Simulation summary

Q: What does DFT (PBEsol) give for orthorhombic Hf2Co3Al [Cmmm]?
A: The computed VBM–CBM gap is 0.0 eV.

Q: What does DFT (PBEsol) give for CoNiCuGa2 [P3m1]?
A: The computed VBM–CBM gap is 0.0 eV.

Task: estimate the DFT-LDA result for Ta3V2 [I4/mmm].
Answer: computed VBM–CBM gap 0.0 eV

Q: What does PBE0 give for chalcopyrite ZnSnN2 [I-42d]?
A: The computed VBM–CBM gap is 1.8 eV.

Task: estimate the hybrid DFT (HSE06) result for tetragonal ordered Sc0.8In0.2N [I4/m].
Answer: computed VBM–CBM gap 2.0 eV

Task: estimate the rVV10 result for tetragonal RhIr2Mg3 [P4/mmm].
Answer: computed VBM–CBM gap 0.0 eV

Task: estimate the GW (G0W0@r2SCAN) result for rhombohedral ZrS2 [R-3m] ((0001)-plane biaxial strain: -3%).
Answer: computed VBM–CBM gap 1.4 eV
In experiments on unstrained ZrS2 (P-3m1), the band gap is 1.78 eV (single crystal, optical absorption).

Q: What does DFT-LDA give for tetrataenite (NiFe) ([001], [100] shear strain component = +2.4%)?
A: The computed VBM–CBM gap is 0.0 eV.